First-principles data

SnTi<sub>3</sub>S<sub>8</sub>, point defect Sc<sub>Ti</sub> in a sheet, 1 in 9 | r2SCAN | work function: 6.67 eV
ordered Hf<sub>0.25</sub>Zr<sub>0.25</sub>Ti<sub>0.5</sub>O<sub>2</sub> (P2), neutral point defect Cu<sub>i</sub>, 36-atom cell | PBEsol+U | computed widest gap in the density of states around E<sub>F</sub>: 1.715 eV | computed HOMO-LUMO energy gap ΔE<sub>HL</sub>: 0.000 eV
(100)-oriented VNbO<sub>5</sub> surface (Pmn2<sub>1</sub>), 3.7 Å film | PBE | surface energy per unit area: 0.42 J/m²
(11-20)-oriented ordered Al<sub>0.5</sub>Ga<sub>0.5</sub>N surface (P3m1), 6.3 Å film | PBEsol | computed min. direct gap: 2.247 eV
MoSiC<sub>2</sub> (P-4m2), point defect In<sub>Mo</sub>, 1 in 8 | PBEsol | electronic density of states near the Fermi level (within about 0.4 eV): 0.574 states/eV per atom
(110)-oriented 3C-carborundum surface (F-43m), 15.5 Å film, hydrogen-capped | PBEsol | ionization energy: 5.03 eV
(0001)-oriented hcp technetium surface, 17.6 Å film | PBE | electronic density of states near the Fermi level (within about 0.2 eV): 0.852 states/eV per atom
Sc<sub>5</sub>Lu<sub>3</sub>Te (P-62m) | r2SCAN | volume: 25.9 Å³ per atom
CdCa<sub>2</sub>C<sub>3</sub>N<sub>6</sub> (C2/m) | rev-vdW-DF2 | ΔH<sub>f</sub>: -0.66 eV/atom
SiGe<sub>2</sub>N<sub>4</sub> (I-42d), point defect Sb<sub>Ge</sub>, 1 in 8 | LAK (remark: doubtful: it includes the strain energy of another functional's geometry) | ΔE<sub>sub</sub>: 3.59 eV
rock-salt yttrium mononitride | WC | shear modulus (VRH average): 127.6 GPa | Young's modulus (Voigt–Reuss–Hill average): 306.2 GPa | C<sub>11</sub>: 344.6 GPa | C<sub>12</sub>: 82.50 GPa | C<sub>44</sub>: 125.4 GPa | ν<sub>VRH</sub>: 0.200
(0001)-oriented rhombohedral elemental antimony surface (R-3m), 7.4 Å film | PBE (remark: doubtful: it includes the strain energy of another functional's geometry) | surface energy per unit area: 0.10 J/m²
SnZrBa<sub>2</sub>O<sub>6</sub> (Fm-3m) | WC | computed bandgap energy: 4.13 eV [observed: BaZr0.5Sn0.5O3 (alloy, Pm-3m): band gap 4.2 eV (UV-vis diffuse reflectance at room temperature)]
trigonal caesium antimony bromide, point defect Pb<sub>Sb</sub>, 1 in 4 | HSE06 (remark: doubtful) | net spin magnetization integrated over the cell: 0.500 μ_B | largest atomic spin magnetic moment: 0.060 μ_B
Mo₂WTaP₄ (Amm2) | PBEsol | electronic density of states near the Fermi level (within about 0.4 eV): 0.410 states/eV per atom
In3Ga2P4As (Cm), Si substituting for P (site 2 of 4), 1 in 12 | PET-OMat-S (machine-learned potential) | ΔE<sub>sub</sub>: 1.24 eV
ordered In<sub>0.5</sub>Ga<sub>0.5</sub>N (P3m1), point defect C<sub>N</sub> (site 2 of 6), 1 in 18 | AM05 (remark: doubtful: the moment doesn't fit the electron count, so bands are partly filled on this k-mesh) | net spin magnetization integrated over the cell: 0.746 μ_B | largest atomic spin magnetic moment: 0.317 μ_B
(100)-oriented GeSi<sub>5</sub> surface (I-4m2), 7.7 Å film, hydrogen-capped | r2SCAN | conduction band minimum below the vacuum level: 3.43 eV
ordered Zr<sub>0.5</sub>Ti<sub>0.5</sub>Se<sub>2</sub> (P2/m), 2D sheet, 3 layers | LDA (remark: doubtful: it includes the strain energy of another functional's geometry) | cleavage energy E<sub>cl</sub>: 0.31 J/m²
K4AgAuSb2 (C2/m) | PBEsol (remark: doubtful: it includes the strain energy of another functional's geometry) | alloy formation enthalpy from the Cmcm parent compounds K<sub>2</sub>AuSb and K<sub>2</sub>AgSb: -1.931 meV/atom
FeMnIn<sub>2</sub>O<sub>6</sub> (P-6m2), neutral point defect V<sub>O</sub> (next to 3 Fe), 30-atom cell, from the pure elements | PBEsol | E<sub>f</sub>: 2.83 eV
monoclinic ZrO2 (P21/c), (001) surface, 10.4 Å film | PBEsol | ionization energy: 7.06 eV
W<sub>3</sub>TaN<sub>4</sub> (C2), neutral point defect V<sub>W</sub> (site 1 of 3), 24-atom cell, from the pure elements | PBE | E<sub>f</sub>: -2.62 eV
(001)-oriented B1 hafnium mononitride surface, 4.5 Å film | PET-MAD-S 1.6 (machine-learned potential) | surface energy per unit area: 1.52 J/m²
CsCl-type CsI (Pm-3m), (110) surface, 9.9 Å film | MACE-MPA-0 (machine-learned potential) | surface energy per unit area: 0.15 J/m²
CoMnP (Pnma) | PW91 | electronic density of states near the Fermi level (within about 0.4 eV): 0.587 states/eV per atom | DOS spin polarization near E<sub>F</sub>: -14.14 % | largest atomic spin magnetic moment: 2.497 μ_B
rhombohedral LaAlO3 (R-3c) | LDA | static k value: 25.3 [observed: static permittivity 24.32 (rhombohedral perovskite, 0.03 K, coplanar waveguide resonator frequencies)]
bcc elemental iron (Im-3m) | r2SCAN | electronic density of states near the Fermi level (within about 0.4 eV): 0.741 states/eV per atom | DOS spin polarization near E<sub>F</sub>: -63.65 % | largest atomic spin magnetic moment: 2.717 μ_B [observed: ordered moment 2.2 μB (for Fe, neutron scattering)]
Sb<sub>2</sub>Se<sub>2</sub>Te (R3m), 2D sheet, 1 layer | PBE0@PBE | computed min. direct gap: 1.827 eV
gallium bismide (GaBi) (P4/nmm), (100) face, 11.7 Å film | PBE | surface energy per unit area: 0.40 J/m²
ZrPtSi (Pnma) | LDA (remark: doubtful: it includes the strain energy of another functional's geometry) | ΔH<sub>f</sub>: -1.26 eV/atom
(100)-oriented Al<sub>2</sub>NiPt surface (I4/mmm), 6.2 Å film | LDA (remark: doubtful: it includes the strain energy of another functional's geometry) | surface energy per unit area: 1.82 J/m²